Compound & Space group & Method & Volume [Å³/atom] & expt. \\
\hline
MgZn$_{5}$O$_{6}$ & P3m1 & PBE & 12.3 & - \\
Mn$_{2}$GaB & Pmn2$_{1}$ & PBEsol & 11.0 & - \\
NaLiH$_{2}$ & P4/mmm & PBEsol+D3(BJ) & 10.4 & - \\
YScTa2O8 & P1 & MACE-MPA-0 (machine-learned potential) & 11.8 & - \\
Hg5SeTe4 & Cm & Stillinger-Weber (force field) & 32.5 & - \\
HfCoGa & P-62m & PET-OMat-S (machine-learned potential) & 15.3 & - \\
Cs$_{2}$SnI$_{6}$ double perovskite & - & PBEsol & 42.9 & volume 43.67 Å³/atom (293 K, diffraction) \\
In$_{3}$GaN$_{3}$As & Cm & PBEsol & 17.1 & - \\
W$_{2}$GeSi & P-6m2 & PBEsol & 15.1 & - \\
Na$_{10}$In$_{2}$Se$_{3}$S$_{5}$ & P1 & vdW-DF-cx & 24.8 & - \\
Ni$_{2}$GeSi & Pmm2 & PBE & 12.6 & - \\
chlorargyrite (AgCl) & - & PBE & 22.0 & volume 21.33 Å³/atom (diffraction) \\
Sr3AsBr3 & #221 & LDA & 32.4 & - \\
CuNbO$_{3}$ & R-3c & MACE-MPA-0 (machine-learned potential) & 11.6 & CuNbO3 (C2/m): volume 13.54 Å³/atom (diffraction) \\
Hf$_{2}$ZrTiO$_{8}$ & C222 & PBE & 13.6 & - \\
Ga$_{5}$AlSb$_{6}$ & C222 & MACE-MPA-0+D3(BJ) (machine-learned potential) & 28.7 & - \\
AlB2-type TiB$_{2}$ & - & MACE-MPA-0 (machine-learned potential) & 8.5 & volume 8.59 Å³/atom (diffraction) \\
WSSe & P-6m2 & LDA & 18.3 & - \\
B$_{3}$P$_{2}$N & Cmcm & LDA & 12.8 & - \\
In$_{5}$GaAs$_{2}$P$_{4}$ & Pm & MACE-MPA-0+D3(BJ) (machine-learned potential) & 25.8 & - \\
rock-salt GeS & Fm-3m & TPSS & 20.0 & GeS (Pnma): volume 20.54 Å³/atom (diffraction) \\
SiGe & Cmc2$_{1}$ & PBEsol & 21.5 & - \\
AuGa2 & Fm-3m & r2SCAN & 19.0 & volume 18.57 Å³/atom (diffraction) \\
ScTaPt$_{2}$ & Amm2 & PBEsol & 16.8 & - \\